DFT results

## Cd3ZnS4 (space group Pm)
PBEsol results
hole mass (harmonic mean over directions): 0.309 m_e

## AlBN2 (space group Amm2)
HSE06@PBE results
theoretical band gap: 3.70 eV

## AlCu (space group P4/mmm)
PET-OMat-S (machine-learned potential) results
volume: 13.8 Å³ per atom
measured: AlCu (C2/m): volume 14.03 Å³/atom (diffraction)

## SrSe (space group Fm3̄m), [001]–[110] shear strain: +3.6%
LDA results
remark: without LO-TO splitting
highest zone-center phonon: 145 cm⁻¹
measured: unstrained SrSe (Fm-3m): zone-centre TO phonon 141 cm⁻¹